First-principles data

intermetallic PdNiGaAl (P4mm) by SCAN → volume 12.9 Å³/atom
tungsten ruthenium silicide (WRu3Si2) (P4/mmm) by WC → density of states within about 0.2 eV of the Fermi level 0.378 states/eV per atom
Co2SiGe2 (P-3m1) by HSE06 hybrid DFT → volume 12.6 Å³/atom
InAl3PSb3 (R3m) by r2SCAN meta-GGA → lowest optical phonon at the zone centre (negative if imaginary) 42.41 cm⁻¹
CdSiP2 (I-42d) by PET-OMat-S (machine-learned potential) → volume 21.7 Å³/atom
sodium thallium iodide (Na4TlI5) (Immm) by r2SCAN meta-GGA → hole mass (harmonic mean over directions) 0.674 m_e
RbPbSbCl6 (P312) by BLYP → calculated smallest direct gap 3.011 eV
magnesium oxide (MgO2) (Immm) by DD-RSH-CAM → calculated band gap 6.83 eV; vs lab value: MgO2 (Pa-3): optical gap = 4.41 eV (nanostructure, UV-Vis absorption)
Hf2MoSiC4 (P3m1), uniaxial strain ∥ [1-100]: +2.25% by HSE06 hybrid DFT → volume 13.7 Å³/atom
K2Ca2IBr5 (Amm2) by DFT (PBEsol) → formation energy -2.02 eV/atom
Zn3Se2Te (Imm2), under biaxial strain of -1.5% in the (001) plane by DFT (PBEsol) → energy relative to the unstrained cell 2.605 meV/atom, mean in-plane stress, positive in tension -1.173 GPa
γ′-Pt3Al, under biaxial strain of -1.2% in the (001) plane by HSE06 hybrid DFT → volume 14.4 Å³/atom